Computed values

monoclinic AgTeO3 in P21/m, monoclinic by DFT-r2SCAN => computed widest band gap in the vicinity of the Fermi level 1.723 eV, computed HOMO-LUMO energy gap ΔEHL 1.723 eV
Zn2ZrGe2 in Cmcm, (001) surface, 5.7 Å film by DFT-PBEsol (remark: doubtful) => N(E) within ~0.2 eV of EF 0.531 states/eV per atom
tetragonal ZrSiO4 in I41/amd, tetragonal, palladium at the silicon position, 1 out of 6 by DFT-PBEsol => computed widest band gap in the vicinity of the Fermi level 2.302 eV, computed HOMO-LUMO energy gap ΔEHL 0.762 eV; vs observed: undoped ZrSiO4 (I41/amd): band gap = 7.1 eV (estimate from synchrotron-excited luminescence spectra)
tetragonal CoSn2 in I4/mcm, tetragonal, gold at the cobalt position, 1 out of 8 by DFT-r2SCAN => N(E) within ~0.4 eV of EF 0.476 states/eV per atom
tetragonal VRh2Ga in P4/mmm, tetragonal, (110)-oriented surface, film thickness 7.9 Å by r²SCAN+SOC => workfunction 4.72 eV
tetragonal MgZr2Au3 in P4/mmm, tetragonal, (110)-oriented surface, film thickness 8.7 Å by DFT-HSE06 (remark: doubtful: it includes the strain energy of another functional's geometry) => surface energy 1.31 J m-2
tetragonal Zr4NbGa3 in I4/mcm, tetragonal, (101)-oriented surface, film thickness 9.4 Å by DFT-HSE06 (remark: doubtful: it includes the strain energy of another functional's geometry) => surface energy 1.93 J m-2
rhombohedral Cd2SnSiO6 in R3, rhombohedral, neutral cadmium-on-tin antisite defect, calculated in a cell of 40 atoms by DFT-r2SCAN => total spin moment ms of the cell 2 μB, largest on-site spin moment 0.238 μB
tetragonal Mg4ScRh5 in P4/mmm, tetragonal, (110)-oriented surface, film thickness 4.4 Å by DFT-HSE06 => computed Eg 0.00 eV
Hf2PdNi3Al2 in P-4m2, neutral Al-on-Hf antisite, 32-atom cell, from the pure elements by DFT-PBEsol => formation enthalpy 0.36 eV
monoclinic K3NaZn2Sn2 in Pm, monoclinic, neutral zinc-on-sodium antisite defect, supercell size: 32 atoms, reference: pure elements by DFT-r2SCAN (remark: doubtful) => formation enthalpy 1.18 eV
monoclinic K2IrBr6 in C2/m, monoclinic, neutral bromine-on-iridium antisite defect, calculated in a cell of 36 atoms by DFT (LDA) (remark: doubtful) => total spin moment ms of the cell 0.000 μB
beta-GaS, cadmium at the gallium position, 1 out of 16 by PBE0 (remark: doubtful) => total spin moment ms of the cell 1 μB
monoclinic MgHgZn2S4 in Cm, monoclinic by r²SCANh+SOC => computed Eg 2.46 eV
tetragonal Hf5PtZn4 in P4/mmm, tetragonal, indium at the zinc position (next to 8 Hf, 1 Pt and 5 Zn), 1 out of 16 by DFT-HSE06 (remark: doubtful: it includes the strain energy of another functional's geometry) => substitution energy 0.47 eV
SnSe2, 2D form by DFT-r2SCAN => valence band maximum below the vacuum level 6.37 eV